Calculated properties

crystal; space group; case; expt.; functional; remark; result
Pb3Ti2SnO9; Cm; -1.5% [001] uniaxial strain; -; revTPSS; -; hole conductivity effective mass (directional harmonic mean) 0.608 m0
hexagonal Sb2Te; P-3m1; +4.5% shear strain between [11-20] and [1-100]; -; r2SCAN+D3(BJ); -; "N(E) within ~0.2 eV of EF 0.091 states/eV per atom; strain energy 5.956 meV per atom; shear stress component 1.318 GPa"
AgHoO2; R-3m; -; -; r²SCAN; not the ground state; maximum spin magnetic moment on a single atom 3.886 μB
Chevrel-phase Mo3Te4; -; (11-20) plane strained biaxially by +0.8%; -; r²SCAN; -; "strain energy 0.471 meV per atom; avg. in-plane stress (+ = tension) 0.382 GPa"
La2NiGa4Ge2; I4/mmm; -; -; MACE-MPA-0 (machine-learned potential); -; "G_VRH 37.81 GPa; Young's modulus (Voigt–Reuss–Hill average) 95.03 GPa; C11 113.7 GPa; C12 48.00 GPa; C13 34.31 GPa; C33 125.4 GPa"
BaAlBO3F2; P6_3/m; at a pressure of 4 GPa; -; r²SCAN; doubtful; hole conductivity effective mass (directional harmonic mean) 4.939 m0
PdInF6; P2/c; -; -; PET-MAD-S 1.6 (machine-learned potential); -; bulk modulus B0 30 GPa
MnPd5; Amm2; -0.75% [100] uniaxial strain; -; HSE06; -; calculated band gap 0.00 eV
NbPd2Al; P6_3/mmc; -; -; PET-OMAD-S (machine-learned potential); -; bulk modulus B0 174 GPa
HfRh4In2Si; P4/mmm; (001) plane strained biaxially by +1%; -; HSEsol; -; mean atomic volume 15.3 Å³ per atom
B6As5Sb; Cm; on the lattice of B6P5Sb; -; r²SCAN; -; calculated smallest direct gap 1.097 eV
Ta2V3W; R-3m; -; -; PBEsol; doubtful: the average over energy may be far from the value at the Fermi level itself, and can even change the other way; N(E) within ~0.2 eV of EF 0.583 states/eV per atom
ReF6; R-3; -; -; PBEsol+SOC; -; magnetization M 0.10 μ_B/atom
InAl2As3; Imm2; +1% [001] uniaxial strain; -; PBEsol; doubtful; low-frequency dielectric constant 13.3
monoclinic zirconium(IV) oxide; P2_1/c; under +4.5% shear between [100] and [010]; -; PET-OMat-S (machine-learned potential); -; "strain energy 8.630 meV per atom; shear stress component 5.043 GPa"
pyrochlore Bi2Sn2O7; Fd-3m; -; -; r2SCANh; -; calculated smallest direct gap 4.175 eV
K4Na2PBi; P-6m2; -; -; r²SCAN; -; enthalpy of formation -0.45 eV atom⁻¹
W2TiMoS8; P3m1; (0001) plane strained biaxially by -0.8%; -; rev-vdW-DF2; -; mean atomic volume 18.0 Å³ per atom
1T-niobium(IV) selenide; -; -2.4% [11-20] uniaxial strain; unstrained NbSe2 (P-6m2): volume 22.24 Å³/atom (diffraction); r2SCAN+rVV10; -; mean atomic volume 21.7 Å³ per atom
CoFe3Ni4; P4/mmm; +1.5% shear strain between [100] and [001]; -; SOGGA; -; "N(E) within ~0.2 eV of EF 0.751 states/eV per atom; spin polarization around the Fermi energy -45.18 %; maximum spin magnetic moment on a single atom 2.523 μB"
SnGeSSe; P2/m; -; -; MACE-MPA-0 (machine-learned potential); without LO-TO splitting; highest optical phonon frequency at Γ 207 cm^-1
ScHf2NbO8; I-4m2; using the AlHf2NbO8 cell parameters; -; PBEsol; -; calculated smallest direct gap 3.046 eV
WSTe; Cm; -; -; HSE06; -; calculated band gap 0.91 eV
skippenite (Bi2Se2Te); R-3m; +1.5% biaxial strain in the (11-20) plane; -; HSE06+D3; -; electron effective mass 0.15 m0